Computed values

Calculations on Cd1 Hg1 K1 in Pmna with r2SCAN meta-GGA yield a volume per atom of 31 A^3/atom.
Calculations on N6 S4 U5 in I4/mmm with r2SCAN meta-GGA yield a volume per atom of 15 A^3/atom.
Calculations on Ag1 Ba2 Na1 O4 in P4/mmm with r2SCAN meta-GGA yield a volume per atom of 17 A^3/atom.
Calculations on Br6 Cs2 Ge1 in Fm-3m with r2SCAN+rVV10 yield a volume per atom of 33 A^3/atom.
In experiments on Cd1 Cs1 Lu1 Te3 (Cmcm), the volume is 36.40 Å³/atom (293 K, diffraction). Calculations on Cd1 Cs1 Lu1 Te3 in Cmcm with r2SCAN meta-GGA yield a volume per atom of 38 A^3/atom.
Calculations on K2PdSb2 in Cmcm with r2SCAN meta-GGA yield a volume per atom of 35 A^3/atom.
With r2SCAN meta-GGA, we obtain for Be2 C9 Sc2 Ta6 in R-3m a volume per atom of 11 A^3/atom.
With DFT (PBE), we obtain for RbLiBe2Cl6 in C2/c a volume per atom of 28 A^3/atom.
Measurements on Cr3 Ge1 N1 (P-421m) find a volume of 11.59 Å³/atom (diffraction). Calculations on Cr3 Ge1 N1 in Cmcm with r2SCAN meta-GGA yield a volume per atom of 12 A^3/atom.
Calculations on MgSeO3·6H2O in R3 with r2SCAN+rVV10 yield a volume per atom of 8 A^3/atom.
With r2SCAN meta-GGA, we obtain for Bi2 Co1 La6 in P21/c a volume per atom of 34 A^3/atom.
With HSEsol, we obtain for Au3 K1 Te2 in P-3m1 a volume per atom of 32 A^3/atom.